LDA gives a film with its surfaces parallel to the (110) planes of IrRu (thickness ≈ 8 Å, indexed as {100} in the underlying cubic cell, Ni substituted for the outermost Ir) a workfunction of 5.20 eV.
Experiment gives PdSe2 (puckered pentagonal layered, Pbca) a work function of 4.88 eV (film, 20 layers, Kelvin probe force microscopy). LDA gives a (001)-oriented PdSe2 surface [Pa-3] (film 12.7 angstroms in thickness) a workfunction of 5.11 eV.
PBEsol gives a (11-20)-oriented NiCo2Si6 surface [P-3m1] (film 3.8 angstroms in thickness) a workfunction of 4.78 eV.
PBE gives a (001) slab of testibiopalladite (PdSbTe) (film 13.3 angstroms in thickness) a workfunction of 4.58 eV.
BLYP gives a (001)-oriented rock salt ScP surface [Fm-3m] (film 8.0 angstroms in thickness) (remark: doubtful) a workfunction of 3.85 eV.
PBE gives a (11-20)-oriented WAlCN surface [P3m1] (film 7.8 angstroms in thickness) a workfunction of 4.17 eV.
PBEsol gives a (110)-oriented Al2CoPtRu2 surface [P4mm] (film 8.2 angstroms in thickness) a workfunction of 4.75 eV.
PBE predicts that a (101)-oriented NiNbSi surface [P42/mmc] (film 9.9 angstroms in thickness) has a workfunction of 3.42 eV.
PBEsol predicts that a film with its surfaces parallel to the (11-20) planes of Sn2PdAu (thickness ~8 Å, Pb replacing the outermost Sn atoms) has a workfunction of 4.19 eV.
PBEsol gives a neutral sulfur vacancy defect in a sheet of TaS2 (cell size N_atoms = 36) (remark: doubtful) a workfunction of 5.10 eV.
PBE gives the (110) surface of LiCaMg2 [P4/mmm] (5.1 Å film) a workfunction of 2.85 eV.
LDA predicts that a (110)-oriented NbAs surface [I41md] (film 8.5 angstroms in thickness) has a workfunction of 4.28 eV.